Simulation summary

Hf₂ZrS₄Se₂ [Cm, monoclinic]
functional: rev-vdW-DF2
volume: 23.3 Å³/atom

Sr₄GeS₅ [I4, tetragonal], external pressure of 1 GPa
functional: DFT-HSE06
volume: 26.0 Å³/atom

Sr₂Pd₂Au₂SiGe₃ [C2, monoclinic]
functional: r²SCAN+SOC
volume: 20.2 Å³/atom

ZnPbAsSb [Cc, monoclinic]
functional: DFT-PBEsol
volume: 29.2 Å³/atom

lanthanum aluminum gallium oxide La₂AlGaO₆ [R3̄, rhombohedral]
functional: PET-OMat-S (machine-learned potential)
volume: 11.7 Å³/atom

scandium aluminum nitride ScAlN₂ [Cmmm, orthorhombic]
functional: DFT-HSE06
volume: 12.8 Å³/atom

AlGaTe3 [Cc]
functional: DFT (LDA)
volume: 29.8 Å³/atom

Ta₄C₂SiGe [P6̄m2, hexagonal]
functional: TM
volume: 13.8 Å³/atom

LuSbTe [I4/mmm, tetragonal]
functional: DFT-r2SCAN
volume: 27.4 Å³/atom

zinc cadmium telluride ZnCd₂Te₃ [Cmc2₁, orthorhombic]
functional: PET-MAD-S 1.6+D3(BJ) (machine-learned potential)
volume: 32.2 Å³/atom

AlB₂P₃ [P3m1, trigonal], uniaxial strain ∥ [0001]: -1.5%
functional: PBEsol+D3(BJ)
volume: 14.0 Å³/atom

cadmium indium lead oxide CdIn₂PbO₆ [R3̄, rhombohedral]
functional: PET-MAD-S 1.6 (machine-learned potential)
volume: 14.3 Å³/atom

scandium vanadium oxide ScVO₄ [P2/c, monoclinic], external pressure of 12 GPa
functional: DFT-PBEsol
volume: 9.4 Å³/atom
experimental value: ScVO4 (I41/amd) at ambient pressure: volume = 11.72 Å³/atom (diffraction)

calcium niobium oxide Ca₂Nb₂O₇ [C2/m, monoclinic]
functional: r²SCAN+D3(BJ)
volume: 15.8 Å³/atom
experimental value: Ca2Nb2O7 (Pna21): volume = 12.72 Å³/atom (diffraction)

barium calcium oxide Ba₄CaO₅ [I4/m, tetragonal]
functional: HSEsol+SOC
volume: 19.1 Å³/atom

Ag-Al compound AgAl₄ [I4/mmm, tetragonal]
functional: EAM (force field)
volume: 16.6 Å³/atom